We ran r2SCAN+rVV10 on Cs2AuBr4 (P4/mmm) and found that its quadrupole coupling size (Br) is 275 MHz and its highest NQR line (Br) is 138 MHz.

When HgO<sub>2</sub> (C2/m) is calculated with r2SCAN+rVV10, the distance to the next valence band is 2.59 eV.

We ran DFT-r2SCAN on Cs1 O6 Pu1 W1 (Imma, orthorhombic) and found that its electron density of states mass is 8.6 m_e, its effective density of conduction states at 300 K is 6.4e+20 per cm³, its distance to the next conduction band of its spin is 0.00 eV, its hole mass is 4.2 m_e, its hole density of states mass is 5.2 m_e and its effective density of valence states at 300 K is 3e+20 per cm³.

We ran DFT-r2SCAN on Ba<sub>2</sub>Sc<sub>2</sub>(B<sub>2</sub>O<sub>5</sub>)(BO<sub>3</sub>)<sub>2</sub> (C2/c) and found that its electron density of states mass is 3.3 m_e, its effective density of conduction states at 300 K is 1.5e+20 per cm³, its distance to the next conduction band is 0.78 eV, its hole mass is 3.3 m_e, its hole density of states mass is 5.3 m_e and its effective density of valence states at 300 K is 3e+20 per cm³.

When SrSc<sub>2</sub>Te<sub>4</sub> (Cmcm) is calculated with r2SCAN+rVV10, the quadrupole coupling size (Sc) is 11.7 MHz and the highest NQR line (Sc) is 2.49 MHz.

When MnGa<sub>2</sub>S<sub>4</sub> (Pm) is calculated with DFT-HSE06, the calculated least direct gap is 2.25 eV. In experiments on MnGa2S4 (I-4), the band gap is 3.75 eV (single crystal, along c, spectroscopic ellipsometry).

We ran DFT-r2SCAN on Pu2Os3Si (R-3m) and found that its mean Bader basin volume (Pu) is 17.9 Å³, its mean Bader basin volume (Os) is 18.7 Å³ and its mean Bader basin volume (Si) is 12.8 Å³.

When Sc2GeAt2 (R-3m) is calculated with r2SCAN+rVV10, the bulk modulus is 32 GPa.